We ran DFT (PBEsol) on Cd5SnS2Te4 in Cm, no. 8 and found that its atomic volume is 25 Å^3/atom.
When ordered PbGe3.5Si1.5 in P3m1, no. 156 is calculated with DFT (PBEsol), the atomic volume is 25 Å^3/atom.
When InTlF2 in Imma, no. 74 is calculated with r2SCAN+rVV10+SOC, the atomic volume is 20 Å^3/atom.
We ran DFT (PBEsol) on ScRhCuAl in F-43m and found that its atomic volume is 15 Å^3/atom.
When AlZrSc2N in P4/mmm, no. 123 is calculated with DFT-LDA, the atomic volume is 16 Å^3/atom.
When TiTaMoAl in F-43m is calculated with DFT-LDA, the atomic volume is 16 Å^3/atom.
When ZnNiBaF6 in P312, no. 149 is calculated with r2SCAN meta-GGA, the atomic volume is 15 Å^3/atom.
We ran r2SCAN meta-GGA on ZnV2Zr3 in P4/mmm, no. 123 (remark: not the ground state; doubtful) and found that its atomic volume is 18 Å^3/atom.
In the lab, unstrained InP (F-43m) shows a volume of 25.03 Å³/atom (diffraction). When wurtzite InP in P63mc (-1.6% biaxial strain in the (11-20) plane) is calculated with DFT (PBEsol), the atomic volume is 25 Å^3/atom.
We ran DFT (PBEsol) on ordered GeS0.2Se0.6Te0.2 in R3m, no. 160 (at 1.5 GPa) and found that its atomic volume is 22 Å^3/atom.
We ran r2SCAN meta-GGA on TlNa4I5 in Immm, no. 71 and found that its atomic volume is 36 Å^3/atom.
When Nb2Mg2Se7 in C2/m, no. 12 is calculated with HSE06 hybrid DFT, the atomic volume is 29 Å^3/atom.
We ran DFT (PBEsol) on Be2GeTiP4 in I-4, no. 82 and found that its atomic volume is 18 Å^3/atom.
When SiGeO4 in C2221 is calculated with PET-OMAD-S (machine-learned potential), the atomic volume is 15 Å^3/atom.
As measured, CuSr2O2Cl (P3121) has a volume of 21.34 Å³/atom (diffraction). We ran DFT (PBEsol) on CuSr2O2Cl in R-3m, no. 166 and found that its atomic volume is 21 Å^3/atom.
We ran DFT (PBEsol) on InY3N in Pm-3m, no. 221 and found that its atomic volume is 22 Å^3/atom.
When GaCl in C2/m, no. 12 is calculated with HSE06+D3, the atomic volume is 29 Å^3/atom.
When Al3Ga3P4As2 in P3m1, no. 156 is calculated with rMS-RPBEl, the atomic volume is 22 Å^3/atom.
We ran BEEF-vdW on Ti2Nb2TaN5 in P3m1, no. 156 and found that its atomic volume is 11 Å^3/atom.
When Na3AuC4N4 in R3c is calculated with PET-OMat-S (machine-learned potential), the atomic volume is 17 Å^3/atom.
When CsNaMg2P2 in P4mm is calculated with SCAN+rVV10, the atomic volume is 27 Å^3/atom.
When Pb2C in I-4m2, no. 119 is calculated with HISS, the atomic volume is 24 Å^3/atom.
When AgRhTe2 in R-3m is calculated with MS1, the atomic volume is 27 Å^3/atom.
We ran r2SCAN meta-GGA on BiTaNa2O6 in R3, no. 146 and found that its atomic volume is 12 Å^3/atom.